monoclinic CrNa₂H₂F₈ (C2/m) by r²SCAN+U → calculated VBM–CBM gap 1.39 eV
rhombohedral BiAgTe₂ (R3m) by r²SCAN+rVV10 → calculated VBM–CBM gap 0.73 eV [experimental value: BiAgTe2 (rocksalt (B1), Fm-3m): band gap 0.3 eV]
LiTiVO4 (Pmn21) by r²SCAN+U → calculated VBM–CBM gap 0.86 eV
monoclinic VTa₅P₂ (C2) by r2SCAN → calculated VBM–CBM gap 0.00 eV
ZrTeI2 (C2/m) by HSE06 → calculated VBM–CBM gap 1.28 eV
Cs3AgSi5 (Imm2) by HSE06 → calculated VBM–CBM gap 1.20 eV
tetragonal MgNaAs (P4/nmm) by HSE06 → calculated VBM–CBM gap 1.76 eV
dawsonite-type NaGa(CO₃)(OH)₂ by HSE06 → calculated VBM–CBM gap 6.22 eV
KCaBi (P4/nmm), start: HSE06 by GW (G₀W₀@HSE06) → calculated VBM–CBM gap 1.98 eV
Ta3C2N (P-3m1) by r2SCAN → calculated VBM–CBM gap 0.00 eV
BaPb2O3 (Cm) by HSE06 → calculated VBM–CBM gap 2.10 eV
monoclinic Tl₄RbF₅ (C2) by PBE0 → calculated VBM–CBM gap 5.28 eV
RbBa2Nb3O10 (P1) by PBEsol → calculated VBM–CBM gap 1.85 eV
α-UO₃ (P-3m1) by r2SCAN → calculated VBM–CBM gap 1.98 eV [experimental value: UO3 (P-3m1): band gap 2.26 eV (film, UV-vis spectroscopy)]
orthorhombic Ag₂BaGeSe₄ (I222) by HSE06 → calculated VBM–CBM gap 1.01 eV [experimental value: band gap 1.57 eV (orthorhombic)]
rhombohedral LuTlS₂ (R-3m) by HSE06 → calculated VBM–CBM gap 1.72 eV
tetragonal SrFrSb (P4/nmm) by r²SCANh → calculated VBM–CBM gap 1.82 eV
monoclinic Re₂CuO₈ (C2/m) by HSE06 → calculated VBM–CBM gap 4.10 eV
trigonal SnK₂As₂S₆ (P-3) by DD-r²SCANH with spin-orbit coupling → calculated VBM–CBM gap 2.39 eV [experimental value: band gap 1.89 eV (powder, diffuse reflectance)]
Ruddlesden–Popper antiperovskite Li₇O₂Br₃ by r²SCAN0 → calculated VBM–CBM gap 7.27 eV
cubic IrLaH₆ (Pa-3) by r2SCAN → calculated VBM–CBM gap 3.07 eV
tetragonal BeAg₂SiO₄ (I-4) by HSE06 → calculated VBM–CBM gap 2.65 eV
monoclinic LaBa₃Sb₃ (Cc) by r²SCAN+rVV10 → calculated VBM–CBM gap 0.89 eV
monoclinic Cd₃LiCsO₄ (P2₁/m) by r2SCAN → calculated VBM–CBM gap 0.99 eV